According to DFT (PBEsol), Ca3ScTi2O9 [P-3m1] has a D(E) averaged from about 0.4 eV below to about 0.4 eV above EF of 0.399 states/eV per atom and a Γ-point frequency of the computational cell's topmost phonon branch of 835.8 cm⁻¹.
At the DFT (PBEsol) level, intermetallic ScZr8 [I4/mmm] shows a B0 of 90 GPa.
According to HISS, a (010) slab of cobalt aluminum silicide (CoAl2Si2) [C2/m] (d_slab = 3.7 Å) has a D(E) averaged from about 0.2 eV below to about 0.2 eV above EF of 0.207 states/eV per atom.
At the SG4 level, Pt substituting for In in α′-Ag3In [Pm-3m] (1 in 8) shows a D(E) averaged from about 0.4 eV below to about 0.4 eV above EF of 0.295 states/eV per atom.
According to MACE-MPA-0 (machine-learned potential), a (100) slab of intermetallic Pd3Bi [Pmma] (d_slab = 7.0 Å) has a surface energy per unit area of 0.91 J/m2.
At the MS-B86bl level, Mn substituting for Ni in NiAl2O4 [I41/amd] (1 in 4) shows a D(E) averaged from about 0.4 eV below to about 0.4 eV above EF of 0.275 states/eV per atom, a DOS spin polarization near EF of -81.47 %, a net μ_spin per cell of 11 μB and a maximum spin magnetic moment on a single atom of 4.449 μB.
According to DFT (LDA), a two-dimensional structure of vanadium selenide (VSe2) [P-6m2] (layer count 2) has a work function of 5.79 eV. Experimentally, VSe2 (P-3m1) has a work function of 5 eV (film, 1 layer, 300 K, synchrotron photoemission).
At the DFT (PBEsol) level, intermetallic NiAu [P4/nmm] shows a D(E) averaged from about 0.2 eV below to about 0.2 eV above EF of 1.070 states/eV per atom, a mean magnitude of the group velocity on the Fermi surface of 2.671 10⁵ m/s, a DOS spin polarization near EF of -59.47 %, a magnetocrystalline anisotropy energy per unit volume (positive values favor an easy axis) of 1.396 MJ/m³ and a M_orb for the most magnetic atomic species of 0.049 μB.
At the hybrid DFT (HSE06) level, Cu-site Bi (Bi_Cu) in Cu2 Ge1 S3 [Imm2] (sublattice concentration 1/10) shows a D(E) averaged from about 0.4 eV below to about 0.4 eV above EF of 0.024 states/eV per atom.
At the rVV10 level, a sheet of HfZrPtSe6 [Cm] (1 layer) shows an ionization potential of 5.51 eV.
According to DFT (r2SCAN), Sc4InGeC2 [P-6m2] has a D(E) averaged from about 0.2 eV below to about 0.2 eV above EF of 0.314 states/eV per atom.
At the AM05 level, Si-site Mg (Mg_Si) (site 4 of 5) in 15R-SiC [R3m] (sublattice concentration 1/35) shows a calculated widest DOS gap near the Fermi level EF of 1.536 eV and a calculated highest occupied to lowest unoccupied eigenvalue gap of 0.000 eV. Experimentally, undoped SiC (15R, R3m) has a band gap of 2.9 eV (indirect).